We ran r2SCAN on orthorhombic aluminum titanium tantalum nitride AlTiTaN<sub>4</sub> in Pnma and found that its density is 6.78 g/cm³, its energy above competing phases is 148 meV/atom and its cohesive energy is 6.43 eV/atom.

When orthorhombic BiSb<sub>2</sub>Se<sub>5</sub> in Pnnm is calculated with r2SCAN+rVV10, the theoretical least direct gap is 0.83 eV.

We ran r2SCAN on triclinic zinc tantalum oxide ZnTa<sub>2</sub>O<sub>5</sub> in P1 and found that its magnetic moment is 0.00 μB/atom.

We ran r2SCAN on Fe3Ge in Fm-3m and found that its volume is 11.9 Å³/atom. In experiments on Fe3Ge (P63/mmc), the volume is 12.21 Å³/atom (diffraction).

We ran r2SCAN on orthorhombic palladium silver germanide Pd<sub>3</sub>AgGe in Amm2 and found that its volume is 16.2 Å³/atom.

When rhombohedral strontium technetium oxide Sr<sub>4</sub>Tc<sub>5</sub>O<sub>15</sub> in R-3m is calculated with r2SCAN, the volume is 12.5 Å³/atom.

We ran r2SCAN on orthorhombic ZnAl<sub>2</sub>SiN<sub>4</sub> in Pmn2<sub>1</sub> and found that its magnetic moment is 0.00 μB/atom.

When cubic barium technetium oxide Ba<sub>7</sub>Tc<sub>8</sub>O<sub>24</sub> in Pm-3m is calculated with r2SCAN, the bulk modulus is 186 GPa.

We ran r2SCAN+U on alpha-Ni<sub>2</sub>P<sub>2</sub>O<sub>7</sub> and found that its density is 4.09 g/cm³ and its energy above competing phases is -12 meV/atom. When Ni2P2O7 (β, C2/m) is measured, the density is 4.1698 g/cm³ (single crystal, 853 K, X-ray density, high-temperature Weissenberg X-ray).

When orthorhombic calcium aluminum arsenide Ca<sub>3</sub>AlAs<sub>3</sub> in Cmce is calculated with r2SCAN, the formation energy is -1.24 eV/atom.

When trigonal intermetallic Sc<sub>2</sub>Ta<sub>3</sub>Ir<sub>5</sub> in P-3m1 is calculated with r2SCAN, the magnetic moment is 0.00 μB/atom.

We ran DD-r2SCANH with spin-orbit coupling on tetragonal TeO<sub>3</sub> in P4<sub>1</sub>2<sub>1</sub>2 and found that its theoretical band gap is 3.25 eV. In the lab, TeO3 (VF3-type rhombohedral (phase I, beta-TeO3), R-3c) shows a band gap of 3.25 eV (powder).

We ran r2SCAN on cubic intermetallic CoRhIn<sub>2</sub> in Fm-3m and found that its formation energy is -0.20 eV/atom.

When tetragonal intermetallic W<sub>3</sub>Co<sub>2</sub>Al in P4/mmm is calculated with r2SCAN, the density is 14.15 g/cm³, the energy above competing phases is 209 meV/atom, the cohesive energy is 6.13 eV/atom and the states at Fermi level is 0.40 per eV per atom.

When triclinic ordered Th<sub>7</sub>Hf<sub>3.5</sub>Ti<sub>0.5</sub>O<sub>22</sub>(1-10) in P1 is calculated with r2SCAN, the surface energy is 1.34 J/m2.

When triclinic strontium copper oxide Sr<sub>16</sub>Cu<sub>8</sub>O<sub>23</sub> in P-1 is calculated with r2SCAN+U, the density is 5.43 g/cm³ and the energy above competing phases is 13 meV/atom.

We ran r2SCAN+rVV10 on rhombohedral cobalt platinum iridium telluride CoPt<sub>2</sub>IrTe<sub>6</sub> in R3m (remark: the magnetic order is undecided) and found that its largest atomic moment is 1.30 μB, its magnetisation is 0.00 T, its size of the spin polarisation at Fermi level is 0.00 % and its lead of parallel spins over the best other order is 0.0 meV per magnetic atom.

We ran r2SCAN+rVV10 on NdPd3H4 in I4/mmm, #139 and found that its density is 8.67 g/cm³ and its states at Fermi level is 0.252 per eV per atom.

When orthorhombic strontium vanadium oxide Sr<sub>2</sub>V<sub>2</sub>O<sub>5</sub> in Ama2 is calculated with r2SCAN+U, the lead of the best altermagnetic order over the best other is 0.0 meV per magnetic atom.

We ran r2SCAN+rVV10 on SrRhCuGe2 in I-4m2 and found that its formation energy is -0.55 eV/atom.

When NiIn2Sb3 in P2 is calculated with r2SCAN+rVV10, the density is 6.34 g/cm³, the energy above competing phases is 46 meV/atom and the states at Fermi level is 0.20 per eV per atom.

We ran r2SCAN+rVV10 on tetragonal gallium tin antimonide GaSn<sub>2</sub>Sb in P-42<sub>1</sub>m and found that its states at Fermi level is 0.01 per eV per atom.

When SrSn6 in R-3m is calculated with HSE06 with spin-orbit coupling, the band gap by HSE06 with spin-orbit coupling is 0.00 eV and the inversion energy by HSE06 (negative if inverted) is 0.11 eV.

When orthorhombic Si<sub>3</sub>As<sub>2</sub>S<sub>3</sub> in Cmc2<sub>1</sub> is calculated with r2SCAN+rVV10, the magnetic moment is 0.00 μB/atom.

When cubic intermetallic FeRu<sub>6</sub>Sn<sub>14</sub> in Im-3m is calculated with r2SCAN, the volume is 20.0 Å³/atom.

When K8SrCaW4ReO20(AsO4) in P1 is calculated with G0W0@r2SCAN, the least direct gap by G0W0 from r2SCAN is 6.11 eV and the excess of the least direct gap over the band gap by G0W0 from r2SCAN is 0.04 eV.

When trigonal bismuth uranium oxide Bi<sub>2</sub>UO<sub>6</sub> in P-3m1 is calculated with r2SCAN, the density is 9.99 g/cm³, the energy above competing phases is 22 meV/atom and the cohesive energy is 5.21 eV/atom.

We ran r2SCAN on monoclinic scandium zirconium oxide Sc<sub>3</sub>ZrO(11-1) in Cm and found that its surface energy is 1.50 J/m2.

When A15 Nb<sub>3</sub>Cr is calculated with r2SCAN, the formation energy is 0.10 eV/atom.

When trigonal Li<sub>4</sub>CaSeI<sub>4</sub> in P3m1 is calculated with AFQMC on cohesion (with the RPA's size correction), the cohesive energy by AFQMC is 3.24 eV per atom and the share of the cohesive energy that comes from correlation is 28 %.

We ran r2SCAN on tetragonal intermetallic Fe<sub>4</sub>Rh<sub>3</sub>Pd(103) in P4/mmm and found that its surface energy is 2.04 J/m2.

When NaTlBr4 in P212121 is calculated with r2SCAN+rVV10, the energy above competing phases is 15 meV/atom.